Simulation summary

Task: estimate the MACE-MPA-0 (machine-learned potential) result for BaScTi2O6 (P4/mmm).
Answer: volume 12.2 Å^3/atom

Task: estimate the rev-vdW-DF2 result for alpha-SnSe (+3.6% shear strain between [100] and [010]).
Answer: harmonic mean of the directional hole effective masses 0.253 m0, median optical transition energy E_med 2.418 eV, E_strain 1.235 meV atom⁻¹ and τ_shear 0.398 GPa
Measurements on unstrained SnSe (orthorhombic, Pnma) find a hole mass of 0.15 m_e (density-of-states).

Task: estimate the GLLB-SC result for Cd5MgSSe5 (P3m1).
Answer: CBM effective mass 0.13 m0

Q: What does MS2 give for HfNb3N4 (C2/m)?
A: The density of states within about 0.2 eV of the Fermi energy is 0.346 states/eV per atom.

Q: What does LAK give for Nb2Ru3Sn2 (R3m) (remark: doubtful: it includes the strain energy of another functional's geometry)?
A: The ΔEf is -0.36 eV per atom.

Q: What does PET-OMat-S (machine-learned potential) give for CaNi2Pd2Pb6 (Amm2) (remark: without LO-TO splitting)?
A: The highest Γ-point phonon frequency is 150 cm⁻¹.

Q: What does r2SCAN meta-GGA give for Mg2SnCdSe4 (C2/m) (+1.5% biaxial strain in the (010) plane)?
A: The calculated minimum direct band gap is 1.874 eV.

Task: estimate the DFT (PBEsol) result for MgCo2Pb (P4/mmm).
Answer: mass per unit volume 9.990 g/cm3, ⟨dNN⟩ 2.670 Å, a-axis length 4.183 Å, cell length c 3.319 Å and mean distance between the lead site and the 14 closest atoms 2.845 Å

Task: estimate the DFT-LDA result for B1 CdSe.
Answer: density of states within about 0.2 eV of the Fermi energy 0.349 states/eV per atom, mean Fermi velocity ⟨vF⟩ 4.209 10⁵ m/s, Voigt–Reuss–Hill shear modulus 36.22 GPa, modulus of elasticity (Hill average) 94.48 GPa, polycrystalline Poisson's ratio ν (Hill average) 0.304 and longitudinal wave velocity of the polycrystalline aggregate 4.216 km s⁻¹
Experimentally, CdSe (P63mc) has a shear modulus of 15.3 GPa, a Young's modulus of 42.17 GPa (polycrystal, 295 K, from pulse-echo speeds of sound), a Poisson's ratio of 0.37 and a longitudinal speed of sound of 3.86 km/s (single crystal, 300 K, piezoelectrically active mode).

Q: What does vdW-DF-C09 give for V2MoSe2Te4 (P3m1) (on the lattice of Nb2MoSe2Te4)?
A: The density of states within about 0.2 eV of the Fermi energy is 0.229 states/eV per atom, the spin polarisation of the electronic states near the Fermi level is -7.69 % and the maximum site-projected spin moment is 1.080 Bohr magnetons.

Q: What does GW (G0W0@r²SCAN) give for CdHg3Mg4S2Se6 (Cm) (+2% uniaxial strain along [010])?
A: The calculated minimum direct band gap is 1.040 eV.

Task: estimate the DFT (PBEsol) result for RbLaAs (Imm2) (on the lattice of KLaAs).
Answer: calculated energy gap 0.00 eV